r2SCAN+U predicts that MnAu(SO4)2 [P-1] has a volume per atom of 13 A^3/atom.
r2SCAN+rVV10 predicts that Pb2AuI7 [P-1] has a volumetric mass density of 6.48 g/cc, a formation energy with respect to competing phases of -4 meV per atom and a cohesive energy of 2.48 eV per atom.
Experiment gives RhSi (B20, P213) a density of 8.5 g/cm³ (X-ray density). r²SCAN gives rhodium silicide (RhSi) [P2₁/c, #14] a volumetric mass density of 8.24 g/cc, a formation energy with respect to competing phases of 25 meV per atom and a density of states at the Fermi level of 0.07 per eV per atom.
r²SCAN gives RbYO₂ [P6₃/mmc, #194] a volumetric mass density of 5.03 g/cc, a formation energy with respect to competing phases of -117 meV per atom and a cohesive energy of 5.59 eV per atom.
r2SCAN+rVV10 gives Rb2VBr4Cl2 [I4/mmm] a volumetric mass density of 3.86 g/cc, a formation energy with respect to competing phases of -1 meV per atom and a cohesive energy of 3.31 eV per atom.
r2SCAN+rVV10 gives Rb₂TlAuS₂ [C2/c, #15] a volume per atom of 32 A^3/atom.
r2SCAN+rVV10 predicts that BC₂N [Pm, #6] has a volumetric mass density of 2.31 g/cc, a formation energy with respect to competing phases of 246 meV per atom and a cohesive energy of 7.09 eV per atom.
r2SCAN+U predicts that SrLaVTcO₆ [Pc, #7] has an enthalpy of formation of -2.9 eV per atom.
r²SCAN gives CaMoC₂ [P6₃/mmc, #194] a volumetric mass density of 5.10 g/cc, a cohesive energy of 5.82 eV per atom and a density of states at the Fermi level of 0.25 per eV per atom.
r2SCAN+U gives ScMoF6 [R-3] (remark: the magnetic order is undecided) a max. atomic moment of 1.76 Bohr magnetons, a net magnetization of 0.00 T and a min(E_non-FM) − E_FM of 0.0 meV per magnetic atom.
r2SCAN+D4 gives C₂H₄OBr₂ [P2₁2₁2, #18] a volume per atom of 15 A^3/atom.
HSE06 gives RbLuSiO4 [P21] a magnetization M of 0.0 μ_B/atom.
HSE06 gives Sr2GaOsO6 [P4/mmm] a computed smallest direct band-gap energy E_g,dir of 2.58 eV and a volumetric mass density of 7.36 g/cc.
r²SCAN gives VGa [Pmma] an enthalpy of formation of -0.2 eV per atom.
r²SCAN gives RbK5S3 [Imm2] a magnetization M of 0.0 μ_B/atom.
r2SCAN+U gives RbNaCoO₃ [P2₁/m, #11] a volume per atom of 16 A^3/atom.
r2SCAN+U predicts that MnTaF7 [Imma] has a magnetization M of 0.0 μ_B/atom.
When Mn2O3 (Pbca) is measured, the ordered moment is 3.3 μB (for Mn, 2 K, neutron powder diffraction). r2SCAN+rVV10 predicts that Mn2O3 [Pbcn] has a max. atomic moment of 3.20 Bohr magnetons, a net magnetization of 0.00 T and a min(E_non-FM) − E_FM of -47 meV per magnetic atom.
r²SCAN gives Cs₂TlGaH₄ [Amm2, #38] a magnetization M of 0.0 μ_B/atom.
HSE06 predicts that CoCrO(AsO4) [C2/c] has a computed smallest direct band-gap energy E_g,dir of 3.93 eV and a volumetric mass density of 4.78 g/cc.
r²SCAN gives Th3Ni2PtP4 [I-42d] a volume per atom of 19 A^3/atom.
r²SCAN predicts that Sr3NiRu2O9 [C2/c] has a magnetization M of 0.0 μ_B/atom.
GGA-PBE predicts that Nb2Ir2BeGa2 [I-42d] has a volume per atom of 16 A^3/atom.
r²SCAN gives bismuth tetroxide (BiO₂) [Pna2₁, #33] a magnetization M of 0.0 μ_B/atom.